Calculations on Ga6RhSr (P4/mmm) with MS-PBEl yield a volume of 19.5 Å³ per atom.
Calculations on In2AgS3I (Cm) with HSE06 yield a volume of 28.9 Å³ per atom.
Calculations on AgPdO2 (Pmmm) with LAK yield a volume of 14.4 Å³ per atom.
Calculations on Zn3PbSe4 (P-43m) with r2SCAN yield a volume of 26.6 Å³ per atom.
With PBEsol, we obtain for Cd4SSe2Te (P3m1) a volume of 28.7 Å³ per atom.
With r2SCAN, we obtain for TaHf3O (Pm-3m) a volume of 17.5 Å³ per atom.
Calculations on Au8TaZr (Cmmm) with PBEsol yield a volume of 17.4 Å³ per atom.
With r2SCAN-L, we obtain for half-Heusler CoZrAs a volume of 16.5 Å³ per atom.
With HISS, we obtain for Li3NaB2F10 (C2/m) (+1% (001) biaxial strain) a volume of 11.1 Å³ per atom.
Calculations on TaRhNiAu (I-4m2) with WC yield a volume of 14.6 Å³ per atom.
In the lab, NiSi2 (Fm-3m) shows a volume of 13.17 Å³/atom (diffraction). With vdW-DF2, we obtain for fluorite-type NiSi2 a volume of 14.5 Å³ per atom.
With HSE06, we obtain for CuRuP (F-43m) a volume of 13.3 Å³ per atom.